Computed values

Within r2SCAN+D4, Ga substituting for C (site 3 of 4) in AgC4NH3I (space group P-1) (1 in 16) is found to have a net spin magnetic moment per cell of 1 μB and a maximum local spin moment of 0.293 μB.
Within PBEsol, Ni incorporated on the Zn sublattice (Ni_Zn) in Al₂MgZn₂ (space group I4/mmm) (1/10 substitution) is found to have an electronic DOS in a window of about ±0.4 eV centered on the Fermi energy of 0.354 states/eV per atom.
The (100) surface plane of Ba₂PdSr₃ (space group Immm) (6.6 Å thick film) was studied in PBEsol, where its calculated band-gap energy equals 0.00 eV.
AlGa₃Pd₂Sc₃ (space group P6̄) was studied in r2SCAN (remark: doubtful: the cell and its end members may not have kept one structure), where its alloy formation enthalpy from the P6̄ parent compounds Sc₃Pd₂Ga₄ and Sc₃Pd₂Al₄ equals 33.42 meV per atom.
Within PBEsol, W substituting for Hf in tetragonal SrHfO3 (space group I4/mcm) (1 in 6) (remark: doubtful: the moment doesn't fit the electron count, so bands are partly filled on this k-mesh) is found to have a net spin magnetic moment per cell of 1.875 μB and a maximum local spin moment of 0.809 μB.
The (112̄0) surface plane of Ir₂RuSi₂ (space group P3̄m1) (11.9 Å thick film) was studied in vdW-DF-C09 (remark: doubtful: it includes the strain energy of another functional's geometry), where its E_surf equals 2.71 J/m^2.
AgHg₂Pd₄ (space group Immm) was studied in SevenNet-l3i5 (machine-learned potential), where its mean atomic volume equals 17.3 Å³ per atom.
A neutral S-site vacancy (V_S) (site 6 of 10) in Hf₂Nb₂S₁₀Zr (space group P3m1) (supercell size: 45 atoms, reference: pure elements) was studied in PET-OMat-S (machine-learned potential) (remark: doubtful: it includes the strain energy of another functional's geometry), where its defect formation enthalpy ΔHf equals 2.83 eV.
A neutral Ti-site vacancy (V_Ti) in Mn₄MoTi (space group F4̄3m) (supercell size: 24 atoms, reference: pure elements) was studied in PET-OMat-S (machine-learned potential), where its defect formation enthalpy ΔHf equals 3.52 eV.
Within PBEsol, BaCeI₄ (space group C2/c) is found to have an a-axis lattice constant of 10.20 angstrom and a unit-cell edge length b of 14.87 angstrom. When it is measured, b = 14.98 Å (single crystal, single-crystal X-ray diffraction, on the paper's own axes).
A neutral Fe-site vacancy (V_Fe) in F₆FeNb (space group Fm3̄m) (32-atom supercell) was studied in MS-B86bl, where its electronic DOS in a window of about ±0.4 eV centered on the Fermi energy equals 0.323 states/eV per atom, its spin polarisation near the Fermi level equals -99.91 %, its net spin magnetic moment per cell equals 10 μB and its maximum local spin moment equals 3.743 μB.
Within r2SCAN, Cs incorporated on the Ba sublattice (Cs_Ba) (site 2 of 3) in gamma-Ba₄O₉Ta₂ (space group P6₃/m) (1/8 substitution) is found to have a net spin magnetic moment per cell of 1 μB and a maximum local spin moment of 0.118 μB.
Within MS-B86bl, Al₂MoNbW₁₂ (space group C2/m) is found to have an electronic DOS in a window of about ±0.4 eV centered on the Fermi energy of 0.593 states/eV per atom.
Within LDA, the (010) surface of InAl4PAs4 (space group Cm) (8.1 Å film) (remark: doubtful: it includes the strain energy of another functional's geometry) is found to have an E_surf of 0.87 J/m^2.
A neutral Sn-site vacancy (V_Sn) (next to 6 S) in HfS₂SnTe₂ (space group P3m1) (supercell size: 36 atoms, reference: pure elements) was studied in HSE06+D3(BJ) (remark: doubtful: it includes the strain energy of another functional's geometry), where its defect formation enthalpy ΔHf equals 7.64 eV.
Within HSE06, Sc incorporated on the In sublattice (Sc_In) in chalcopyrite AgInTe₂ (1/8 substitution) is found to have a calculated maximum gap around the Fermi energy of 1.197 eV and a calculated ε(lowest unoccupied) − ε(highest occupied) of 1.197 eV. In experiments on undoped AgInTe2 (I-42d), the band gap is 0.95 eV (photoconductivity).